{"formula": "NaAg2F6", "sg": "C2/c", "xc": "r2SCAN", "V/N [Å³/atom]": 13.4}
{"formula": "KRh2PS", "sg": "Pnma", "xc": "r2SCAN+rVV10", "V/N [Å³/atom]": 19.5}
{"formula": "TlF-I", "sg": "P4/nmm", "xc": "optB86b-vdW", "V/N [Å³/atom]": 22.4, "experimental value": "volume 21.91 Å³/atom (diffraction)"}
{"formula": "Cs2 F5 Y1", "sg": "P4/mmm, no. 123", "xc": "r2SCAN", "V/N [Å³/atom]": 25.2}
{"formula": "SrCo3O6", "sg": "C2", "xc": "r2SCAN+U", "V/N [Å³/atom]": 11.9}
{"formula": "Mo1 N1", "sg": "P2₁/c, no. 14", "xc": "r2SCAN", "V/N [Å³/atom]": 10.1, "experimental value": "Mo1 N1 (P63mc): volume 10.01 Å³/atom (diffraction)"}
{"formula": "CrWBr6", "sg": "P-31m", "xc": "r2SCAN+rVV10", "V/N [Å³/atom]": 28.1}
{"formula": "Ca3 Mn1 S4", "sg": "Cmmm, no. 65", "xc": "r2SCAN", "V/N [Å³/atom]": 21.7}
{"formula": "Li4BaAs2", "sg": "R-3m", "xc": "r2SCAN", "V/N [Å³/atom]": 20.7}
{"formula": "ZrMnIr2", "sg": "Fm-3m", "xc": "r2SCAN", "V/N [Å³/atom]": 16.1}
{"formula": "C2 Gd1 Rh1", "sg": "Amm2, no. 38", "xc": "r2SCAN", "V/N [Å³/atom]": 13.7}
{"formula": "Ta4As2Te3", "sg": "R3m", "xc": "r2SCAN+rVV10", "V/N [Å³/atom]": 21.2}